DFT results

Calculations on tetragonal BaTiO3 (P4mm) (-3.6% biaxial strain in the (001) plane) with GW (G₀W₀@PBE) yield a computed smallest direct gap of 4.443 eV. Experiment gives unstrained BaTiO3 (tetragonal, P4mm) a smallest direct gap of 3.13 eV (single crystal, 298 K, from k^2 extrapolation, optical absorption edge). With PBE0, we obtain for PbCdS2 (I4/mcm) a computed smallest direct gap of 0.923 eV. Calculations on 33R-carborundum with HSE06 yield a computed smallest direct gap of 4.164 eV. As measured, SiC (3C, F-43m) has a smallest direct gap of 6.0 eV (298 K). Calculations on Sc3InO6 (R3) (uniaxially strained by -2.4% along [0001]) with PBE yield a computed smallest direct gap of 3.750 eV. Calculations on a 2D form of WMo2S6 (isotropic in-plane strain of +2.4%) with HSE06 yield a computed smallest direct gap of 1.567 eV. Calculations on Cs2SnGeBr6 (P4/m) with PBEsol yield a computed smallest direct gap of 0.231 eV. In experiments on Cs2SnGeBr6 (alloy, Pm-3m), the band gap is 1.9 eV (diffuse reflectance). With r²SCAN, we obtain for Ce2BaSnO6 (R3) (on the lattice of Ce2SnPbO6) (remark: doubtful: this method may have relaxed the cell to another structure than the given one) a computed smallest direct gap of 1.547 eV. Calculations on MgSnS3 (P1) (in the unit cell of MgTiS3) with HSE06 yield a computed smallest direct gap of 2.143 eV. Calculations on cubic barium zirconium oxide (uniaxially strained by -2% along [111]) with HSE06@PBE yield a computed smallest direct gap of 5.101 eV. When unstrained BaZrO3 (cubic perovskite, Pm-3m) is measured, the smallest direct gap is 4.89 eV (UV-visible transmittance). Calculations on hexagonal tripotassium bismuthide (P63/mmc) with HSE06 yield a computed smallest direct gap of 0.536 eV. With r²SCAN+D3(BJ), we obtain for InAl3As4 (P-4m2) (in the unit cell of GaAl3As4) a computed smallest direct gap of 1.738 eV. Calculations on GaAlO3 (R32) (+3.6% uniaxial strain along [0001]) with PBEsol+D3 yield a computed smallest direct gap of 3.511 eV. Experimentally, GaAlO3 (alloy, R-3c) has a band gap of 6.45 eV (film, XPS energy-loss onset). Calculations on ScNbO4 (scandium orthoniobate) (P-4m2) (at p = 6 GPa) with PBE0 yield a computed smallest direct gap of 4.309 eV. Experimentally, ScNbO4 (monoclinic wolframite-type, P2/c) at ambient pressure has a band gap of 4.8 eV (powder, UV-vis diffuse reflectance). With PBEsol, we obtain for SiGe3O8 (C2) (uniaxially strained by +1% along [010]) a computed smallest direct gap of 3.740 eV. Calculations on HfSiC2 (Cm) (+6.75% [010]/[100] shear strain) with r²SCAN yield a computed smallest direct gap of 1.086 eV. Calculations on CdZn3S3Se (R3m) (+3% isotropic strain within the (0001) plane) with PBE yield a computed smallest direct gap of 1.246 eV. Calculations on Hf2SnO6 (P-3m1) with GW (G₀W₀@PBE) yield a computed smallest direct gap of 4.446 eV. Calculations on GeZr2TiO8 (C2/m) (on the lattice of HfZr2TiO8) with r²SCAN yield a computed smallest direct gap of 1.721 eV. Calculations on zinc-blende ZnS (F-43m) (+1.5% shear strain between [001] and [110]) with GW (G₀W₀@PBE) yield a computed smallest direct gap of 3.350 eV. In experiments on unstrained ZnS (zincblende, F-43m), the band gap is 3.8 eV (direct). With HSE06, we obtain for PbCl2-type thorium disulphide (Pnma) a computed smallest direct gap of 1.859 eV. Calculations on Cd3SeTe2 (Imm2) with r²SCAN yield a computed smallest direct gap of 0.982 eV. With PBEsol, we obtain for layered hexagonal aluminium nitride a computed smallest direct gap of 3.340 eV. As measured, AlN (F-43m) has a smallest direct gap of 5.93 eV (film, spectroscopic ellipsometry). Calculations on Pb2ZrSnO6 (P4/mmm) (on the lattice of Ba2ZrSnO6) with PBEsol yield a computed smallest direct gap of 2.298 eV. Calculations on Ge2ZrSnO6 (P4/mmm) with PBEsol yield a computed smallest direct gap of 1.661 eV.